PET-MAD-S 1.6 (machine-learned potential) run on NaCaLaH₆ (P3, no. 143) finished: cell volume per atom = 12.7 Å³ per atom
PBEsol run on W2GaC (R3m), +2.4% biaxial strain in the (0001) plane, other dimensions held finished: average DOS within approximately ±0.2 eV of the Fermi level = 0.623 states/eV per atom, average v_F = 4.861 10⁵ m/s, elastic strain energy = 19.46 meV atom⁻¹, mean in-plane stress σ_∥ (positive = tensile) = 9.390 GPa
SevenNet-0 (machine-learned potential) run on ordered Sc₀.₅In₀.₅N (P4/nmm, no. 129) finished: cell volume per atom = 12.2 Å³ per atom
OFR2 run on HfNbCN (Pmma, no. 51) finished: calculated band gap = 0.00 eV
r2SCAN+D3(BJ)+SOC run on ordered Si₀.₅Sn₀.₅ (P6₃mc, no. 186), (0001)-plane biaxial strain: -1% finished: cell volume per atom = 26.4 Å³ per atom
rVV10 run on Sn₂Se₂S (Pm, no. 6) finished: density = 5.431 g cm⁻³, mean NN distance = 2.779 Å, cell parameter a = 7.019 Å, unit-cell parameter b = 4.052 Å, lattice constant c = 9.461 Å, lattice angle β of the conventional cell = 103.8 degrees
r2SCAN+D4 run on chalcopyrite MgSiP₂ (I-42d, no. 122) finished: calculated smallest valence-to-conduction band gap at the same k-point = 1.617 eV; vs experiment: band gap = 2.34 eV (chalcopyrite, UV-vis-NIR transmittance)
PBEsol run on K₃AuSeS (R3c, no. 161) finished: Hill shear modulus = 8.69 GPa, isotropic Young's modulus in the Voigt–Reuss–Hill (VRH) scheme = 22.79 GPa, highest Γ-point phonon frequency of the simulation cell = 343.3 1/cm, ΔE_mix vs. R-3c K₃AuSe₂ and R-3c K₃AuS₂ = 1.901 meV atom⁻¹, Poisson's ratio from the Hill-averaged bulk and shear moduli = 0.311, longitudinal acoustic velocity (polycrystalline average) = 2.956 km/s
PET-OMat-S (machine-learned potential) run on Pd5PtGe3 (Amm2) finished: E_form = -0.52 eV per atom
MACE-MPA-0+D3(BJ) (machine-learned potential) run on CaBiAsO6 (P312), -1% biaxial strain in the (11-20) plane finished: elastic strain energy = 1.420 meV atom⁻¹, mean in-plane stress σ_∥ (positive = tensile) = -1.744 GPa
PET-OMAD-S (machine-learned potential) run on Mg₂Hg₂SSe₃ (P3m1, no. 156), (10-10)-plane biaxial strain: -2% finished: lowest q = 0 optical phonon frequency ν_opt (minus sign if imaginary) = 16.39 1/cm
r2SCAN run on Nb₂AlC (R-3m, no. 166) (remark: without LO-TO splitting) finished: maximum zone-center phonon frequency (no LO-TO splitting) = 645 1/cm
PBEsol run on Cu2ZnSnS4 (I-42m) (remark: without LO-TO splitting) finished: maximum zone-center phonon frequency (no LO-TO splitting) = 343 1/cm; vs experiment: Cu2ZnSnS4 (I-4): highest zone-centre phonon = 352 cm⁻¹ (single crystal, polarised Raman scattering)
PBEsol run on PbSnSSe (R3m, no. 160), (0001)-plane biaxial strain: +1.6% finished: lowest q = 0 optical phonon frequency ν_opt (minus sign if imaginary) = 13.21 1/cm
PBEsol run on RbF2 (I4/mmm) finished: lowest q = 0 optical phonon frequency ν_opt (minus sign if imaginary) = 90.23 1/cm
r2SCAN run on CaAuLi (Imm2, no. 44), at p = 4.5 GPa finished: largest Li–ligand distance in the first coordination shell = 3.249 Å, volume change = -8.492 %